tetradymite-type Bi₂SeTe₂ [No. 166] by GFN1-xTB (tight binding) -> ΔE relative to Cm -10.83 meV per atom
cubic BAs, (001)-plane biaxial strain: +0.5% by HSE06@PBE -> calculated bandgap energy 1.75 eV [experiment: unstrained BAs (cubic (zinc blende), F-43m): band gap = 1.82 eV (single crystal, 300 K, UV-visible absorption)]
ordered Si₀.₅Ge₁.₅N₂O [No. 1], +0.8% uniaxial deformation along [010] by DFT-PBE -> longest Si bond length in the first coordination shell 1.750 Å, average transverse strain -0.194 %
TiIrCo₂ [No. 123], (110) plane strained biaxially by +1%, remaining dimensions unchanged by MACE-MPA-0 (machine-learned potential) -> energy relative to the unstrained structure 3.646 meV per atom, half-trace of the in-plane stress tensor (compression negative) 4.477 GPa
Eu₃Zn₆Ge₂ [No. 229] by PBE+U -> formation energy per atom -0.26 eV/atom
NaLaTi₂O₆ [No. 123], -1.2% uniaxial deformation along [010] by DFT-PBEsol -> energy relative to the unstrained structure 1.453 meV per atom, uniaxial stress (+ tensile, − compressive) -3.101 GPa
Pb₂TiRuO₆ [No. 87], -0.8% uniaxial deformation along [001] by SevenNet-0 (machine-learned potential) -> V/N 12.5 Å³ per atom
8H-SiC [P63mc] by DFT-PBEsol -> average electron effective mass 0.38 m₀ [experiment: SiC (α, wurtzite, P63mc): electron mass = 0.6 m_e]
LiNbO3 [Pm-3m] by DFT-PBE -> V/N 12.4 Å³ per atom [experiment: LiNbO3 (R3c): volume = 10.62 Å³/atom (diffraction)]
D019 Mg₀.₂₅Cd₀.₇₅ by r²SCAN+SOC -> V/N 21.0 Å³ per atom [experiment: volume = 21.22 Å³/atom (diffraction)]
AlBAs₂ [No. 160], +3% uniaxial deformation along [0001] by DFT (LDA) (remark: without LO-TO splitting) -> highest phonon wavenumber at q = 0 (without LO–TO splitting) 606 cm⁻¹
Mg3GeO4 [Cm], -3% biaxial strain in the (010) plane by rev-vdW-DF2 -> longest Ge bond length in the first coordination shell 1.904 Å, (010) out-of-plane strain 1.653 %
HfZrTiN₃ [No. 44], (001)-plane biaxial strain: -1.6% by DFT (LDA) -> D(E) averaged from about 0.2 eV below to about 0.2 eV above EF 0.379 states/eV per atom
Cs₂O [No. 58] by DFT (LDA) (remark: doubtful: it includes the strain energy of another functional's geometry) -> formation energy per atom -1.22 eV/atom [experiment: Cs2O (anti-CdCl2 type, R-3m): formation enthalpy = -346 kJ/mol]
Sc₄AlGaN₆ [No. 129], (100)-plane biaxial strain: -0.75% by PET-OMAD-S (machine-learned potential) -> energy relative to the unstrained structure 1.895 meV per atom, half-trace of the in-plane stress tensor (compression negative) -3.828 GPa
Mg [No. 12] by TPSS (remark: doubtful) -> D(E) averaged from about 0.2 eV below to about 0.2 eV above EF 0.437 states/eV per atom, mean carrier speed at the Fermi energy 8.680 10⁵ m/s
InAl [Cmmm] by DFT-PBEsol -> D(E) averaged from about 0.2 eV below to about 0.2 eV above EF 0.465 states/eV per atom, mean carrier speed at the Fermi energy 14.45 10⁵ m/s
VFeN₂ [No. 115], -3% uniaxial deformation along [100] by DFT-PBE -> net magnetization 0.11 Bohr magnetons per atom
Ca₃BiPO₈ [No. 160] by MACE-MPA-0 (machine-learned potential) -> V/N 14.4 Å³ per atom
Cr₃Hf₂ZrN₆ [No. 38] by DFT-PBEsol -> longest Cr bond length in the first coordination shell 2.221 Å
CaMn5O8 [C2] by PBE+U -> net magnetization 0.36 Bohr magnetons per atom
ordered Sn₀.₂₅Ge₁.₇₅Pb [No. 8] by DFT-PBEsol -> calculated bandgap energy 0.00 eV
La₂CuGa [No. 123] by MACE-MPA-0 (machine-learned potential) -> GH 20.49 GPa, isotropic Young's modulus in the Voigt–Reuss–Hill (VRH) scheme 53.83 GPa, elastic stiffness constant C11 67.75 GPa, elastic stiffness constant C12 33.97 GPa, elastic stiffness constant C13 41.67 GPa, elastic stiffness constant C33 63.89 GPa
B₂NP [No. 160], +2.4% uniaxial deformation along [0001] by DFT-PBEsol -> lowest ω_opt(Γ) (< 0 if imaginary) 295.1 cm⁻¹
CoAg2Al [P3m1], +1.5% uniaxial strain along [11-20] by PET-OMat-S (machine-learned potential) -> energy relative to the unstrained structure 0.972 meV per atom, uniaxial stress (+ tensile, − compressive) 1.295 GPa
InVAs₂I₂ [No. 8] by vdW-DF-cx -> V/N 28.4 Å³ per atom
CdSbTe3 [C2/m] by PBE+D3(BJ) -> formation energy per atom 0.02 eV/atom
ErFe4C [P6/mmm] by DFT-PBE (remark: 4f levels left out) -> calculated band gap on the k-point mesh, which may exceed the true gap (0 if below 0.1 eV) 0.00 eV
orthorhombic tridymite (SiO₂) [No. 20], (001) plane strained biaxially by +2%, remaining dimensions unchanged by PBE+D3(BJ) -> calculated bandgap energy 5.92 eV [experiment: unstrained SiO2 (quartz, P3121): band gap = 9.0 eV (approximate)]
GaAlSb2 [P3m1] by DFT-PBE (remark: doubtful: the gap is so narrow that the bands may be crossed or inverted) -> calculated bandgap energy 0.07 eV
BiSb3Se2Te4 [Cm] by PET-MAD-S 1.6 (machine-learned potential) -> formation energy per atom -0.22 eV/atom
SnSi₂CGe₂ [No. 156] by LAK (remark: doubtful: it includes the strain energy of another functional's geometry) -> formation energy per atom 0.59 eV/atom